crystal, symmetry, system, method, remark, result, lab value
BaMgPdAl, R3m, "(11-20) surface, 6.7 Å film", HSE12s, -, computed band gap 0.00 eV, -
Y3Rh2In, "P4/mmm, tetragonal", "(110)-oriented surface, 4.8 Å film", vdW-DF2, doubtful: it includes the strain energy of another functional's geometry, surface energy 0.78 J/m2, -
Pb3S2Se, Immm, "(100) surface, 8.4 Å film", DFT-HSE06, -, mean distance to the nearest neighbour 2.740 Å; distance between the film's outermost nuclei 6.535 Å; shortest distance between two atoms 2.711 Å, -
AgSe2O5, P-1, "neutral Cu interstitial, 32-atom cell", r²SCAN+D3(BJ), doubtful: a label or description may not fit the structure that was computed, net spin moment of the cell 0.001 μB; largest spin moment on one atom 0.001 μB, -
Cu2O, "Pn-3m, cubic", "substitutional phosphorus on the copper site (PCu), 1 in 32", PBEsol+SOC, "doubtful: the moment doesn't fit the electron count, so bands are partly filled on this k-mesh", "net spin moment of the cell 1.404 μB; largest spin moment on one atom 0.262 μB; largest orbital moment on one atom, in size 0.013 μB", -
Mg2Y3Au2AgIn, "Cm, monoclinic", "substitutional palladium on the gold site (PdAu), 1 in 6", DFT-PBEsol, -, substitution energy 0.12 eV, -
Au12Ag3Ga, "P4/mmm, tetragonal", "neutral gold on the silver site (AuAg) (site 1 of 2), 32-atom cell, from the pure elements", DFT-PBEsol, -, defect formation energy 0.19 eV, -
Co2PdAl3, "P4/mmm, tetragonal", "(110)-oriented surface, 5.9 Å film", DFT-PBEsol, -, net moment 0.17 μB/atom, -
L12 Pd3Sn, "Pm-3m, cubic", -, DFT-PBEsol, -, volume 15.7 Å³/atom, volume 15.71 Å³/atom (diffraction)
Sc3AgAl3Ge2, P-62m, "(10-10) surface, 17.5 Å film", vdW-DF3-opt2, doubtful: it includes the strain energy of another functional's geometry, surface energy 1.31 J/m2, -
SrRuSi3, "I4mm, tetragonal", "neutral silicon on the ruthenium site (SiRu), 25-atom cell", AM05, -, density of states within about 0.4 eV of the Fermi level 0.395 states/eV per atom, -
In3GaP2Sb2, "R3m, rhombohedral", "(11-20)-oriented surface, 8.6 Å film", DFT-r2SCAN, -, mean distance to the nearest neighbour 2.568 Å; distance between the film's outermost nuclei 7.761 Å; shortest distance between two atoms 2.311 Å, -
MgRu2Al3, "P4/mmm, tetragonal", -, DFT-PBEsol, -, elastic constant C33 127.8 GPa; elastic constant C44 103.9 GPa; Poisson's ratio (Hill average) 0.220; longitudinal speed of sound in a polycrystal 6.387 km/s; transverse speed of sound in a polycrystal 3.826 km/s; elastic Debye temperature 515.0 K, -
Ba2N2F, "C2/c, monoclinic", "(010)-oriented surface, 4.1 Å film", r²SCAN+SOC, -, density of states within about 0.2 eV of the Fermi level 0.447 states/eV per atom, -
Ni3Au2CuSn6, "P-3m1, trigonal", "neutral nickel vacancy defect (VNi) (next to 2 Au and 6 Sn), 36-atom cell", DFT-r2SCAN, -, mean outward shift of the defect site's first shell of neighbours -0.031 Å; largest shift of a host atom 0.048 Å, -
stannite Cu2CdSnTe4, -, -, DFT-r2SCAN, -, lattice constant a 6.285 Å; lattice constant c 12.28 Å, "a = 6.198, c = 12.256 Å (stannite, 300 K)"
MgHg2Zn2Te5, "Imm2, orthorhombic", -, SevenNet-0 (machine-learned potential), -, lowest optical phonon at the zone centre (negative if imaginary) 17.93 cm⁻¹, -
YAgSnTe3, "P2_1/m, monoclinic", "(001)-oriented surface, 9.4 Å film", DFT-r2SCAN, -, computed band gap 1.30 eV, -
PtSnV2Se8, "C2/m, monoclinic", "sheet, 2 layers", r²SCAN+D3(BJ), "doubtful: the cells may differ in a second way, such as a distortion that only some of them made, so their differences needn't come from the stated change", net moment 0.17 μB/atom, -
TiNb2Cu, "P4mm, tetragonal", "(110)-oriented surface, 9.2 Å film", DFT-PBEsol, -, density of states within about 0.2 eV of the Fermi level 1.060 states/eV per atom, -
Ni3ZnSi2, "P6/mmm, hexagonal", "neutral zinc on the silicon site (ZnSi), 36-atom cell", DFT-PBEsol, -, density of states within about 0.4 eV of the Fermi level 0.432 states/eV per atom, -
Sr2SnI6, C2/m, -, SevenNet-l3i5+D3(BJ) (machine-learned potential), -, lowest optical phonon at the zone centre (negative if imaginary) 20.50 cm⁻¹, -
CuZnAs, "P6_3mc, hexagonal", -, DFT-r2SCAN, -, energy of formation -0.11 eV/atom, -
CaPtN, "P4_2/mmc, tetragonal", "neutral calcium vacancy defect (VCa), 24-atom cell", DFT-r2SCAN, -, mean outward shift of the defect site's first shell of neighbours 0.061 Å; largest shift of a host atom 0.133 Å, -
MnFe2Ni2, R-3m, "Ru substituting for Fe, 1 in 14", r²SCAN+rVV10, doubtful: it includes the strain energy of another functional's geometry, substitution energy 0.44 eV, -
Hf4Zr4CN7, "Cm, monoclinic", "neutral zirconium vacancy defect (VZr) (site 2 of 4), 48-atom cell", DFT-PBEsol, -, density of states within about 0.4 eV of the Fermi level 0.263 states/eV per atom, -
MgCd2Sn2Se5, "R3m, rhombohedral", "(11-20)-oriented surface, 6.1 Å film", DFT-HSE06, -, ionization energy 4.62 eV, -
MgCd2SeTe2, "P1, triclinic", -, DFT-r2SCAN, -, lattice constant a 4.518 Å; lattice constant b 9.031 Å; lattice constant c 10.05 Å, -
Zr8Cr2FePt, "C222, orthorhombic", -, DFT-PBEsol, -, density 7.942 g/cm³; mean distance to the nearest neighbour 2.698 Å; lattice constant a 5.577 Å; lattice constant b 9.056 Å; lattice constant c 8.982 Å; mean distance from Fe to its 10 nearest neighbours 2.710 Å, -
Mn2AlZn, "P4/mmm, tetragonal", -, RPA@PBEsol, doubtful: it includes the strain energy of another functional's geometry, energy of mixing from MnAl and MnZn in the Pm-3m structure 33.81 meV/atom, -
Li2SiO3, "Cmc2_1, orthorhombic", "substitutional germanium on the silicon site (GeSi), 1 in 6", DFT-PBEsol, -, computed widest gap near the Fermi level 4.704 eV; computed gap between filled and empty levels 4.704 eV, -
Mg2Y3Au3Zn, "Amm2, orthorhombic", "(010)-oriented surface, 6.5 Å film", optB88-vdW, -, density of states within about 0.2 eV of the Fermi level 0.959 states/eV per atom, -